Computed values

Formula; Symmetry; lab value; Theory; Result
CsTlCaO₃; Cmcm; -; r²SCAN0; "calculated direct gap Eg^dir 3.74 eV; volumetric mass density 6.48 g/cm^3; energy relative to competing phases 6 meV/atom"
imiterite (Ag₂HgS₂); P2₁/c; -; DFT-HSE06; calculated direct gap Eg^dir 1.47 eV
SrZn₂O₃; Cmc2₁; -; DFT-HSE06; "calculated direct gap Eg^dir 3.30 eV; calculated Eg (with SOC) 3.30 eV"
NaO3; Imm2; -; DFT-HSE06; calculated direct gap Eg^dir 3.46 eV
Ga₄TiO₈; C2/m; -; DFT-HSE06; "calculated direct gap Eg^dir 4.27 eV; calculated Eg (with SOC) 4.26 eV"
CaO; -; smallest direct gap = 7.08 eV (assigned to Γ though others put the least direct gap at X, at an unstated temperature); DFT-HSE06; calculated direct gap Eg^dir 5.73 eV
Ba₃AlP₃; Cmce; -; DFT-HSE06; calculated direct gap Eg^dir 1.39 eV
LuGeO₃Cl; C2/m; -; DFT-HSE06; "calculated direct gap Eg^dir 5.88 eV; volumetric mass density 6.53 g/cm^3; energy relative to competing phases 35 meV/atom"